## CGeSiSn(11-20) surface in #156, 7.4 Å film
PBE results
electron affinity: 4.32 eV

## AlAsInP(11-20) surface in #160, 4.1 Å film
WC results
electron affinity: 3.61 eV

## zinc-blende InSb in F-43m, (110) surface, 13.8 Å film
WC results
electron affinity: 3.86 eV
experimental value: electron affinity = 4.59 eV (single crystal, (110) face, photoelectric threshold minus gap)

## α-tin monoselenide in #62, 2D sheet, 1 layer
HSE06@PBE results
electron affinity: 3.14 eV
experimental value: SnSe (orthorhombic (GeS-type, Pnma)): electron affinity = 4.03 eV ((100) face, photoemission plus optical absorption)

## Li2CdZnP2 in R3m, (11-20) surface, 6.3 Å film
PBE results
electron affinity: 3.44 eV

## TaVO5 in P21/m, sheet, 1 layer
PBEsol results
electron affinity: 6.74 eV

## α-quartz SiO2 in P3221, (0001) surface, 7.3 Å film
HSE06@PBE results
electron affinity: 4.34 eV
experimental value: SiO2 (amorphous): electron affinity = 0.9 eV (298 K)

## AsGa2P(1 1 0) surface in #26, 6.9 Å film
RPBE results
electron affinity: 3.53 eV

## BrLiO4, Cl substitutional on Br (Cl_Br) in a sheet, 1 in 4
PBEsol results
electron affinity: 4.85 eV

## alpha-titanium(III) chloride, 2D sheet, 2 layers
r²SCAN results
electron affinity: 5.06 eV

## TiSiC2 in P3m1, (11-20) surface, 8.1 Å film
PBE results
electron affinity: 3.16 eV

## Ga2SSe in #186, 2D sheet, 1 layer
LDA results
remark: doubtful
electron affinity: 3.98 eV

## Pb2SSe(1 1 0) surface in #99, 9.2 Å film
HSE06@PBE results
electron affinity: 3.50 eV

## hafnium titanate(1 0 0) surface in #119, 3.9 Å film
PBE results
electron affinity: 3.59 eV

## lead(II) telluride(0 1 0) surface in #194, 7.7 Å film
PBEsol results
electron affinity: 4.20 eV
experimental value: PbTe (phase not stated): electron affinity = 4.6 eV (77 K)

## CdI2-type platinum diselenide, 2D sheet, 2 layers
PBE+D3(BJ) results
electron affinity: 4.57 eV

## monoclinic ClKO3(0 1 0) surface, 8.4 Å film
r²SCAN results
electron affinity: 1.20 eV

## S2Sb2Te, 2D sheet
PBEsol+D3(BJ) results
electron affinity: 4.43 eV

## Hf3S8Ti, 2D sheet
HSE06 results
electron affinity: 5.15 eV

## GaSb3Se4Te2, 2D sheet
PBEsol results
remark: doubtful
electron affinity: 4.74 eV

## S5Sb4Se, 2D sheet
PBEsol results
remark: doubtful
electron affinity: 4.90 eV

## tin(II) fluoride(1 1 1) surface in #225, 6.7 Å film
PBEsol results
electron affinity: 1.71 eV

## w-indium(III) nitride(11-20) surface, 3.5 Å film
PBE results
electron affinity: 4.11 eV
experimental value: InN (P63mc): electron affinity = 5.8 eV (approximate)

## YZnAsO in P4/nmm, (100) surface, 5.9 Å film
LDA results
electron affinity: 3.41 eV

## Cd2IP(11-20) surface in #156, 4.3 Å film
PBE results
electron affinity: 3.18 eV

## aluminium chloride in #12, 2D sheet, 4 layers
HSE06@PBE results
electron affinity: 2.02 eV

## SiGeO4 in I41md, (110) surface, 6.5 Å film
PBEsol results
electron affinity: 5.51 eV

## HfS8TiZr2 in #38, 2D sheet, 2 layers
optB86b-vdW results
remark: doubtful
electron affinity: 5.79 eV

## R8 silicon(10-10) surface in #148, 8.9 Å film, hydrogen-capped
PW91 results
electron affinity: 3.96 eV

## AgTe2Y(1 0 0) surface in #113, 3.5 Å film
PBEsol results
electron affinity: 4.16 eV

## Ge3C in P63mc, (11-20) surface, 3.7 Å film
PBE results
electron affinity: 3.93 eV

## LaOBiTe2 in P4/nmm, (110) surface, 8.5 Å film
r2SCAN+D4 results
electron affinity: 3.95 eV